First-principles data

Compound & Space group & System & Method & Result & experiment \\
\hline
NbO$_{8}$TiV$_{2}$ & P2/m & at 2.5 GPa & r²SCAN & a 4.573 Å; b lattice parameter 3.013 Å; lattice parameter c 9.121 Å; volumetric mass density 4.898 g/cc; mean nearest-neighbour (NN) spacing 1.932 Å; minimum first-shell distance around O 1.872 Å & - \\
Ge$_{4}$NiZr & P4/mmm & +2% biaxial strain in the (001) plane & r²SCAN & a 3.893 Å; lattice parameter c 7.146 Å; volumetric mass density 6.753 g/cc; mean nearest-neighbour (NN) spacing 2.521 Å; minimum first-shell distance around Ge 2.457 Å; maximum first-shell bond length around germanium 2.998 Å & - \\
InPdTi$_{6}$ & Pm-3 & at 1.5 GPa & r²SCAN & a 5.114 Å; volumetric mass density 6.312 g/cc; mean nearest-neighbour (NN) spacing 2.568 Å; mean Pd-site bond distance (CN = 12) 2.840 Å & - \\
Pb4H6Cl10Si4 & P-1 & -3.6% uniaxial strain along [100] & r2SCAN+D3(BJ) & a 6.553 Å; b lattice parameter 9.614 Å; lattice parameter c 9.929 Å; volumetric mass density 3.612 g/cc; mean nearest-neighbour (NN) spacing 1.935 Å; minimum first-shell distance around Pb 1.763 Å & - \\
HfMn$_{4}$W & F-43m & +3% uniaxial strain along [111] & r²SCAN & a 6.790 Å; volumetric mass density 12.37 g/cc; mean nearest-neighbour (NN) spacing 2.511 Å; minimum first-shell distance around Hf 2.774 Å; maximum first-shell bond length around hafnium 2.980 Å; mean lateral strain ε$_{lat}$ -0.942 % & - \\
C$_{28}$H$_{22}$O$_{2}$S$_{4}$ & P2$_{1}$/c & at 1 GPa & r2SCAN+D3(BJ) & a 10.45 Å; b lattice parameter 5.335 Å; lattice parameter c 20.11 Å; volumetric mass density 1.562 g/cc; mean nearest-neighbour (NN) spacing 1.191 Å; minimum first-shell distance around H 1.077 Å & C28H22O2S4 (P21/c): a = 10.771, b = 5.514, c = 20.877 Å (single crystal, 293 K, single-crystal X-ray diffraction, on the paper's own axes) \\
MnPd$_{4}$Ti$_{3}$ & P4/mmm & - & PBEsol & a 3.088 Å; lattice parameter c 12.07 Å; volumetric mass density 9.002 g/cc; mean nearest-neighbour (NN) spacing 2.606 Å & - \\
Au$_{4}$Nb & I4/m & - & r²SCAN & a 6.408 Å; lattice parameter c 4.238 Å; volumetric mass density 16.81 g/cc; mean nearest-neighbour (NN) spacing 2.844 Å & - \\
FeNb$_{8}$ & Fmmm & - & r²SCAN & a 4.575 Å; b lattice parameter 9.791 Å; lattice parameter c 13.74 Å; volumetric mass density 8.625 g/cc; mean nearest-neighbour (NN) spacing 2.740 Å; minimum first-shell distance around Fe 2.741 Å & - \\
As$_{2}$Sc$_{3}$Se & P-3m1 & +1% uniaxial strain along [11-20] & r²SCAN & a 3.879 Å; lattice parameter c 9.479 Å; volumetric mass density 4.860 g/cc; mean nearest-neighbour (NN) spacing 2.707 Å; minimum first-shell distance around Sc 2.675 Å; maximum first-shell bond length around scandium 2.822 Å & - \\
ordered MgTe$_{0.25}$Se$_{0.25}$S$_{2.5}$ & P-1 & at 2 GPa & r²SCAN & a 6.515 Å; b lattice parameter 6.715 Å; lattice parameter c 8.693 Å; volumetric mass density 3.174 g/cc; mean nearest-neighbour (NN) spacing 2.345 Å; minimum first-shell distance around Mg 2.447 Å & - \\
PtPdTe3Se & P3m1 & - & PBEsol & a 3.983 Å; lattice parameter c 9.974 Å; volumetric mass density 9.251 g/cc; mean nearest-neighbour (NN) spacing 2.649 Å & - \\
Pb$_{4}$Se$_{3}$SnTe$_{2}$ & R-3m & - & HSE06 & a 4.438 Å; lattice parameter c 54.39 Å; volumetric mass density 7.732 g/cc; mean nearest-neighbour (NN) spacing 3.108 Å & - \\
Co$_{3}$Ni$_{2}$ & P4/mmm & - & PBEsol & a 2.433 Å; lattice parameter c 17.57 Å; volumetric mass density 9.387 g/cc; mean nearest-neighbour (NN) spacing 2.433 Å; minimum first-shell distance around Co 2.433 Å; maximum first-shell bond length around cobalt 2.470 Å & - \\
Mo$_{3}$Ru$_{2}$V$_{4}$ & P-3m1 & - & r²SCAN & a 4.290 Å; lattice parameter c 7.933 Å; volumetric mass density 9.109 g/cc; mean nearest-neighbour (NN) spacing 2.603 Å; minimum first-shell distance around Ru 2.577 Å; maximum first-shell bond length around ruthenium 3.047 Å & - \\
AsSeSn & Pnna & - & r2SCAN+rVV10 & a 5.445 Å; b lattice parameter 10.86 Å; lattice parameter c 11.87 Å; volumetric mass density 5.160 g/cc; mean nearest-neighbour (NN) spacing 2.518 Å & - \\
C$_{3}$NbSi$_{2}$ & P3m1 & at 6 GPa & r²SCAN & a 3.126 Å; lattice parameter c 15.98 Å; volumetric mass density 4.546 g/cc; mean nearest-neighbour (NN) spacing 1.922 Å & - \\
C$_{10}$H$_{6}$S$_{2}$ & P-1 & - & HSE06+D3 & a 5.797 Å; b lattice parameter 7.777 Å; lattice parameter c 9.578 Å; volumetric mass density 1.507 g/cc; mean nearest-neighbour (NN) spacing 1.220 Å & - \\
CoFe$_{5}$Ni$_{2}$ & I4/mmm & -2% biaxial strain in the (001) plane & PBEsol & a 3.371 Å; lattice parameter c 15.03 Å; volumetric mass density 8.858 g/cc; mean nearest-neighbour (NN) spacing 2.384 Å; minimum first-shell distance around Ni 2.384 Å; maximum first-shell bond length around nickel 2.483 Å & - \\
PdS$_{2}$SeSi & C2/m & - & rev-vdW-DF2 & a 14.19 Å; b lattice parameter 3.454 Å; lattice parameter c 9.287 Å; volumetric mass density 4.247 g/cc; mean nearest-neighbour (NN) spacing 2.226 Å; angle between the a and c axes of the conventional cell 107.5 deg & - \\
ordered Sn$_{0.375}$Ge$_{0.625}$Te & Cm & - & PBEsol & a 7.461 Å; b lattice parameter 4.252 Å; lattice parameter c 28.09 Å; volumetric mass density 6.504 g/cc; mean nearest-neighbour (NN) spacing 2.900 Å; angle between the a and c axes of the conventional cell 94.52 deg & - \\
Ge$_{2}$S$_{3}$Sn$_{4}$Te$_{3}$ & P2/m & at 3 GPa & r²SCAN & a 7.230 Å; b lattice parameter 4.117 Å; lattice parameter c 10.38 Å; volumetric mass density 5.909 g/cc; mean nearest-neighbour (NN) spacing 2.808 Å; minimum first-shell distance around S 2.694 Å & - \\
Au$_{6}$Bi$_{3}$SbSn$_{2}$ & Amm2 & +0.8% uniaxial strain along [001] & r²SCAN & a 5.783 Å; b lattice parameter 5.778 Å; lattice parameter c 17.63 Å; volumetric mass density 12.22 g/cc; mean nearest-neighbour (NN) spacing 2.863 Å; minimum first-shell distance around Bi 2.865 Å & - \\
CFI$_{3}$ & Pnma & at 6 GPa & r2SCAN+D3(BJ) & a 7.804 Å; b lattice parameter 9.863 Å; lattice parameter c 6.402 Å; volumetric mass density 5.550 g/cc; mean nearest-neighbour (NN) spacing 1.826 Å; minimum first-shell distance around C 1.359 Å & - \\